{"formula": "La2AgSi", "sg": "Fm-3m", "xc": "HSE06", "V/N [Å3/atom]": 26.5}
{"formula": "Li2AgIn", "sg": "F-43m", "experiment": "volume 17.74 Å³/atom (diffraction)", "xc": "r2SCAN+rVV10", "V/N [Å3/atom]": 17.3}
{"formula": "barium zinc tungstate (Ba2ZnWO6)", "sg": "Fm-3m", "case": "+3.6% (110) biaxial strain", "experiment": "unstrained Ba2ZnWO6 (Fm-3m): volume 13.37 Å³/atom (diffraction)", "xc": "BEEF-vdW", "V/N [Å3/atom]": 14.6}
{"formula": "H2CdO2", "sg": "Cm", "case": "+1% (001) biaxial strain", "experiment": "unstrained H2CdO2 (Cm): volume 9.85 Å³/atom (diffraction)", "xc": "r2SCAN", "V/N [Å3/atom]": 10.1}
{"formula": "V2Sn", "sg": "I4/mmm", "case": "+2% biaxial strain in the (100) plane", "xc": "GAM", "V/N [Å3/atom]": 16.2}
{"formula": "Sr2OI2", "sg": "Ibam", "experiment": "volume 31.09 Å³/atom (173 K, diffraction)", "xc": "r2SCAN", "V/N [Å3/atom]": 32.2}
{"formula": "In2BP3", "sg": "I-4m2", "xc": "PBEsol", "V/N [Å3/atom]": 20.0}
{"formula": "Pb5SSe3Te", "sg": "R3m", "xc": "PBEsol", "V/N [Å3/atom]": 28.8}
{"formula": "K2HgPbO4", "sg": "P2/m", "xc": "PBEsol", "V/N [Å3/atom]": 15.8}
{"formula": "HfSeH2", "sg": "R-3m", "case": "-1% (0001) biaxial strain", "xc": "optB88-vdW", "V/N [Å3/atom]": 12.5}
{"formula": "Zr2Ru3IrSi3", "sg": "Amm2", "xc": "MACE-MPA-0 (machine-learned potential)", "V/N [Å3/atom]": 15.2}
{"formula": "ScSi2TaO8", "sg": "I-4", "xc": "r2SCAN", "V/N [Å3/atom]": 9.4}